Calculated properties

SnPbO2 (P4mm), -1.5% biaxial strain in the (001) plane / PBE+D3(BJ) / lattice constant a 3.860 Å / lattice constant c 4.937 Å / density 8.079 g/cm³ / mean distance to the nearest neighbour 2.241 Å / shortest distance from Sn to its first shell of neighbours 2.204 Å / longest distance from Sn to its first shell of neighbours 2.204 Å
monoclinic MgZn2O3 (Cm), (001) plane strained biaxially by -0.8% / PET-OMat-S (machine-learned potential) / volume 12.2 Å³ per atom
tetragonal MgLa2TiO6 (P4/mmm) / SevenNet-l3i5 (machine-learned potential) / lowest optical phonon at the zone centre (negative if imaginary) -114.6 cm⁻¹
monoclinic Cd2Hg2STe3 (Pm) / PET-OMAD-S+D3(BJ) (machine-learned potential) / bulk modulus 49 GPa
monoclinic InGa3N2AsP (Cm) / r²SCAN / formation energy -0.28 eV per atom
rhombohedral ordered Cd0.5Zn0.5Te (R3m) / GGA-PBEsol / volume 30.8 Å³ per atom
Pb2HfTiO6 (P4/mmm) / r²SCAN / calculated band gap 1.97 eV
wurtzite InN (P6_3mc), under +0.75% shear between [11-20] and [0001] / GFN1-xTB (tight binding) (remark: without LO-TO splitting) / highest zone-center phonon 432 cm⁻¹; vs experimental value: InN (F-43m): highest zone-centre phonon 457 cm⁻¹ (film, Raman scattering)
rhombohedral Bi8Te9 (R-3m), (0001) plane strained biaxially by +0.75% / PBE+D4 / energy relative to the unstrained cell 0.835 meV/atom / mean in-plane stress, positive in tension 0.501 GPa
orthorhombic Ba2CdHgTe4 (Pmn2_1) / HSE06@PBE / calculated smallest direct gap 1.625 eV
monoclinic Hf2TiVO8 (Cm) / MACE-MPA-0+D3(BJ) (machine-learned potential) / volume 13.4 Å³ per atom
triclinic GaAlInP3 (P1) / GGA-PBEsol / volume 21.9 Å³ per atom